[GW (G0W0@PBE)] h-BN [P63/mmc], +1% uniaxial strain along [1-100]: calculated band gap = 5.02 eV; vs lab value: unstrained BN (hexagonal, P63/mmc): band gap = 6.4 eV (approximate)
[MACE-MPA-0 (machine-learned potential)] Au2PtSnO4 [P-3m1]: energy of formation = -0.62 eV/atom
[DFT (r2SCAN)] ordered ZnSe₀.₅Te₀.₅ [No. 160]: energy of formation = -0.68 eV/atom
[DFT-PBEsol] CsH [No. 221]: shear modulus (Hill average) = 11.69 GPa, Young's modulus (Hill average) = 27.72 GPa, elastic constant C11 = 44.85 GPa, elastic constant C12 = -0.39 GPa, elastic constant C44 = 7.26 GPa
[rVV10] GaN [No. 194], at 4.5 GPa: calculated smallest direct gap = 1.476 eV; vs lab value: GaN (wurtzite, P63mc) at ambient pressure: band gap = 3.4 eV (optical)
[DFT-PBE] NbMo [Pm-3m]: energy of formation = -0.12 eV/atom
[DFT-PBEsol] chalcopyrite CuGaSe2 [I-42d]: energy of formation = -0.46 eV/atom; vs lab value: formation enthalpy = -316.6 kJ/mol, or -0.8203 eV/atom
[DFT (r2SCAN)] IrFe₃ [No. 65], at 4 GPa: volume = 12.6 Å³/atom
[DFT-PBEsol] CuNbO₂S [No. 9]: mean distance from the Cu site to its 2 nearest neighbours = 2.069 Å
[DFT-PBE] BaCuB₂O₅ [No. 5], +4.5% biaxial strain in the (001) plane: volume = 14.1 Å³/atom; vs lab value: unstrained BaCuB2O5 (C2): volume = 13.04 Å³/atom (diffraction)
[DFT-PBE] CsPbBr2I [Amm2], +3% uniaxial strain along [100], other dimensions held: hole mass (harmonic mean over directions) = 0.191 m_e
[DFT (LDA)] BaPbZr₂O₆ [No. 25]: mean electron mass = 0.68 m_e